CHGNet 0.3.0 (machine-learned potential) run on ordered CoGe0.5Si0.5 in P21 finished: volume = 11.6 Å³ per atom
GGA-PBE run on NaNbO3 in R3c finished: volume = 12.4 Å³ per atom; vs experimental value: volume = 11.93 Å³/atom (84 K, diffraction)
GGA-PBE run on TaSiC2 in R3m finished: volume = 12.4 Å³ per atom
MACE-MPA-0 (machine-learned potential) run on Ga2BiScO6 in R3 finished: volume = 11.8 Å³ per atom
PET-OMAD-S (machine-learned potential) run on SnGe2SeTe2 in P3m1 finished: volume = 26.3 Å³ per atom
r²SCAN run on niobium monophosphide in I41md finished: volume = 15.9 Å³ per atom
PET-OMat-S+D3(BJ) (machine-learned potential) run on ordered Sn0.5Si1.5GeN4 in Pm finished: volume = 11.9 Å³ per atom
r²SCAN+D3(BJ) run on ordered Si1.5Ge0.5CO2 in C2 finished: volume = 10.8 Å³ per atom
r²SCAN+rVV10 run on Al3GaScYN6 in C2 finished: volume = 10.0 Å³ per atom
GGA-PBEsol run on SnAuPtGe7 in P1 finished: volume = 18.8 Å³ per atom
LAK run on SnHfPb2O6 in P4mm finished: volume = 14.2 Å³ per atom
GGA-PBE run on Sr6N2BiSb in Fm-3m finished: volume = 28.7 Å³ per atom